Computed values

We ran PET-OMat-S (machine-learned potential) on Mg3HgZn3S7 (R3m) and found that its average volume per atom is 22.3 Å³/atom.
When the Nb-Ga compound Nb$_{15}$Ga (#221) is calculated with MACE-MPA-0 (machine-learned potential), the average volume per atom is 18.0 Å³/atom.
We ran DFT (LDA) on the Ag-In compound Ag$_4$In (#166) and found that its average volume per atom is 17.3 Å³/atom.
When Cu4AlInS6 (Cm) (+1% uniaxial strain along [001]) is calculated with CHGNet 0.3.0 (machine-learned potential), the average volume per atom is 19.3 Å³/atom.
We ran GFN1-xTB (tight binding) on ordered InP$_{0.5}$As$_{0.5}$ (#6) (+1.5% biaxial strain in the (100) plane) and found that its average volume per atom is 27.7 Å³/atom.
When the Ti-Mo-Mn compound TiMoMn$_4$ (#216) is calculated with DFT-PBEsol, the average volume per atom is 12.1 Å³/atom.
When Hg5SnSe5Te (Pmm2) is calculated with DFT-PBEsol, the average volume per atom is 31.2 Å³/atom.
When AgCuAu3Sn3 (P3m1) (-3% biaxial strain in the (10-10) plane) is calculated with PET-OMat-S (machine-learned potential), the average volume per atom is 21.6 Å³/atom.
When C26H8Br2F14N2O4 (P-1) (at 1 GPa) is calculated with SevenNet-l3i5+D3(BJ) (machine-learned potential), the average volume per atom is 10.8 Å³/atom. In the lab, C26H8Br2F14N2O4 (P-1) at ambient pressure shows a volume of 11.57 Å³/atom (100 K, diffraction).
When L10 FeNi (#123) is calculated with EAM (force field), the average volume per atom is 10.3 Å³/atom. Experiment gives it a volume of 11.49 Å³/atom (diffraction).
We ran HSE06+D3 on C$_4$H$_{10}$N$_2$O$_4$ (#19) (-1.5% biaxial strain in the (001) plane) and found that its average volume per atom is 7.7 Å³/atom. Measurements on unstrained C4H10N2O4 (P212121) find a volume of 8.11 Å³/atom (diffraction).
When GeHf$_2$O$_8$Si (#10) is calculated with MACE-MPA-0 (machine-learned potential), the average volume per atom is 10.7 Å³/atom.
We ran DFT-PBEsol on the Mo-Ru compound MoRu$_5$ (#65) (+1% biaxial strain in the (001) plane) and found that its average volume per atom is 13.8 Å³/atom.
When Sr2Au6Sn (Fm-3m) is calculated with DFT-PBEsol, the average volume per atom is 23.1 Å³/atom.
When the V-Rh-Ni compound V$_5$Rh$_6$Ni (#71) (-3% uniaxial strain along [100]) is calculated with hybrid DFT (HSE06), the average volume per atom is 12.9 Å³/atom.
When Pb2Hg3S4Se (R3m) is calculated with DFT (r2SCAN), the average volume per atom is 30.3 Å³/atom.
We ran DFT (LDA) on PdN2F14 (I4/m) (+3% biaxial strain in the (001) plane) and found that its average volume per atom is 10.8 Å³/atom.
When N (#63) (at 1.5 GPa) is calculated with HSE06+D3, the average volume per atom is 17.3 Å³/atom.
We ran DFT-PBEsol on F$_5$GeK$_2$NaO (#107) (+1.5% biaxial strain in the (110) plane) and found that its average volume per atom is 14.3 Å³/atom.
When Cu$_2$CdSnTe$_4$ (copper cadmium tin telluride) (#121) (-1.2% biaxial strain in the (110) plane) is calculated with MACE-MPA-0 (machine-learned potential), the average volume per atom is 30.8 Å³/atom.
When tetragonal scheelite BiVO4 (I41/a) is calculated with optB88-vdW, the average volume per atom is 13.2 Å³/atom. Measurements on BiVO4 (Pbcn) find a volume of 13.46 Å³/atom (diffraction).
We ran DFT (r2SCAN) on ZnHfO3 (R-3) and found that its average volume per atom is 11.5 Å³/atom.
When CsCl-type InTe is calculated with MS0, the average volume per atom is 27.4 Å³/atom. In the lab, InTe (Fm-3m) shows a volume of 29.22 Å³/atom (diffraction).
When AgAl$_2$LiSe$_8$Sn$_2$ (#44) (+1% uniaxial strain along [001]) is calculated with DFT (r2SCAN), the average volume per atom is 23.7 Å³/atom.
When GeN$_2$Ti$_3$ (#194) (-2.25% biaxial strain in the (11-20) plane) is calculated with DFT (r2SCAN), the average volume per atom is 11.3 Å³/atom.
When Mo5Pd (Cmmm) is calculated with SevenNet-0 (machine-learned potential), the average volume per atom is 15.8 Å³/atom.
We ran rVV10 on C$_6$H$_{14}$N$_8$NiO$_2$ (#14) and found that its average volume per atom is 8.7 Å³/atom. In experiments on C6H14N8NiO2 (P21/c), the volume is 8.97 Å³/atom (100 K, diffraction).
When UWN$_4$ (uranium tungsten nitride) (#123) is calculated with DFT-PBEsol, the average volume per atom is 10.7 Å³/atom.
When chalcopyrite-type Sb$_2$SnZn (+1.5% uniaxial strain along [100]) is calculated with PET-OMat-S (machine-learned potential), the average volume per atom is 33.0 Å³/atom.
When Ti$_6$In$_2$C (titanium indium carbide) (#225) is calculated with DFT-PBEsol, the average volume per atom is 16.0 Å³/atom.
When ordered Zn$_{0.5}$Hg$_{0.5}$Se (#115) is calculated with DFT-PBEsol, the average volume per atom is 25.6 Å³/atom.
We ran GFN1-xTB (tight binding) on InAl3As2P2 (Pm) and found that its average volume per atom is 22.5 Å³/atom.